Simulation summary

Slack's formula on r2SCAN+U's elastic constants gives CoMnV$_{4}$O$_{12}$ [C2/m, #12] a lattice thermal conductivity estimated with the Slack equation at 300 K of 3.9 W/(m·K).
Slack's formula on r2SCAN's elastic constants predicts that Ca$_{3}$AlN$_{3}$ [P2$_{1}$/c, #14] has a lattice thermal conductivity estimated with the Slack equation at 300 K of 4.9 W/(m·K).
Slack's formula on r2SCAN's elastic constants gives ScAl3N4 [Amm2] a lattice thermal conductivity estimated with the Slack equation at 300 K of 18.2 W/(m·K).
Slack's formula on r2SCAN's elastic constants predicts that Hg4ZnS5 [R3m] has a lattice thermal conductivity estimated with the Slack equation at 300 K of 0.615 W/(m·K).
Experiment gives ZnSnP2 (I-42d) a thermal conductivity of 4.2 W/(m K) (polycrystal, 300 K, flash thermal diffusivity). Slack's formula on r2SCAN's elastic constants gives chalcopyrite ZnSnP2 [I-42d] a lattice thermal conductivity estimated with the Slack equation at 300 K of 9.8 W/(m·K).
Slack's formula on r2SCAN+D3's elastic constants predicts that ordered CdTe$_{0.5}$Se$_{0.5}$ [R3m, #160] has a lattice thermal conductivity estimated with the Slack equation at 300 K of 1.2 W/(m·K).
Slack's formula on r2SCAN's elastic constants gives Ag$_{2}$O$_{3}$ [Fdd2, #43] a lattice thermal conductivity estimated with the Slack equation at 300 K of 2.7 W/(m·K).
Slack's formula on r2SCAN's elastic constants predicts that MgB$_{4}$ [Pnma, #62] has a lattice thermal conductivity estimated with the Slack equation at 300 K of 28.8 W/(m·K).